According to GGA-PBE, ZrHfGeSiO₈ in I4̄ ((001) in-plane biaxial strain of -1.6%) has a volume of 10.2 Å³/atom.

According to SCAN, PtNi5Al2 in R-3m has a volume of 11.5 Å³/atom.

According to r²SCAN, RbKH4N2 in Pm (+1.5% uniaxial strain along [100]) has a volume of 14.2 Å³/atom.

According to GGA-PBEsol, TiZrMn₂O₆ in R3 (+1% strain applied along the [11̄00] axis) has a volume of 11.2 Å³/atom.

According to MACE-MPA-0 (machine-learned potential), InScO₃ in R32 has a volume of 12.6 Å³/atom.

According to RPBE, hexagonal-diamond Ge (+1% strain applied along the [112̄0] axis) has a volume of 24.8 Å³/atom. As measured, unstrained Ge (Fd-3m) has a volume of 22.64 Å³/atom (298 K, diffraction).

According to GGA-PBEsol, NbAs in P6̄m2 has a volume of 17.2 Å³/atom. As measured, NbAs (I41md) has a volume of 17.39 Å³/atom (diffraction).

At the GFN1-xTB (tight binding) level, Ti₅SiN₈ in F4̄3m ((001) in-plane biaxial strain of -2%) shows a volume of 9.0 Å³/atom.

At the SevenNet-l3i5 (machine-learned potential) level, Sr₂SbVO₆ in Pm (-2% strain applied along the [100] axis) shows a volume of 16.2 Å³/atom.

According to MS2, normal spinel Mg2TiO4 in Fd-3m has a volume of 10.5 Å³/atom.

At the PBE+D3(BJ) level, Sn₅O₆ in P2₁/c (+2% strain applied along the [001] axis) shows a volume of 17.5 Å³/atom.

According to vdW-DF-C09, CuAlTe2 in I-42d has a volume of 27.8 Å³/atom.

According to rVV10, BN in Fmm2 (-2.4% strain applied along the [100] axis) has a volume of 9.0 Å³/atom. In experiments on unstrained BN (F-43m), the volume is 5.91 Å³/atom (diffraction).

At the GGA-PBEsol level, HFeO₂ in Pnma shows a volume of 7.1 Å³/atom. When HFeO2 (Cmc21) is measured, the volume is 9.31 Å³/atom (diffraction).

According to GGA-PBE, RuSi₂ in Fm3̄m has a volume of 15.2 Å³/atom.

At the PET-OMAD-S (machine-learned potential) level, TaNb3N4 in P-6m2 (+0.75% uniaxial strain along [0001]) shows a volume of 10.7 Å³/atom.

According to GGA-PBEsol, MoVSi₂ in Pmmm has a volume of 13.4 Å³/atom.

At the rigid-ion Morse (force field) level, SnO2 in Fd-3m shows a volume of 29.0 Å³/atom. In the lab, SnO2 (P42/mnm) shows a volume of 11.92 Å³/atom (diffraction).

According to r²SCAN, GaInO₃ in Cm (-0.8% strain applied along the [001] axis) has a volume of 11.9 Å³/atom. Measurements on unstrained GaInO3 (P63/mmc) find a volume of 11.42 Å³/atom (diffraction).

According to rigid-ion Morse (force field), Ti₃SrBa₂O₉ in Cmmm ((001) in-plane biaxial strain of +2%) has a volume of 12.8 Å³/atom.

According to GGA-PBEsol, BiInAg₇Au in Pm has a volume of 19.3 Å³/atom.

At the GGA-PBE level, L21 Co₂VSi shows a volume of 11.4 Å³/atom.

According to GGA-PBEsol, GeSiO₃ in Pm3̄m has a volume of 9.1 Å³/atom.

According to GGA-PBEsol, HgCdSeTe in P3m1 (-1% strain applied along the [0001] axis) has a volume of 31.3 Å³/atom.

At the GGA-PBEsol level, Cu4InBi in P-6m2 shows a volume of 16.2 Å³/atom.

At the SCAN level, Mn2PtNiSb2 in P-62m shows a volume of 17.3 Å³/atom.

According to r²SCAN, fluorite-type NiSi₂ (+3% strain applied along the [001] axis) has a volume of 13.1 Å³/atom. When unstrained NiSi2 (Fm-3m) is measured, the volume is 13.17 Å³/atom (diffraction).

According to Stillinger-Weber (force field), ZnCdS₂ in R3m has a volume of 22.1 Å³/atom.

According to GGA-PBE, Ge₃Si₃N₈ in Imm2 (+2.25% strain applied along the [100] axis) has a volume of 9.5 Å³/atom.

According to GFN1-xTB (tight binding), W3PtS2Se6 in P3m1 has a volume of 17.8 Å³/atom.

According to r²SCAN, ZrTi9Ge6 in Amm2 has a volume of 16.4 Å³/atom.

At the revPBE level, Ag₂K₂SeTe in P4mm (+2.4% strain applied along the [001] axis) shows a volume of 30.7 Å³/atom.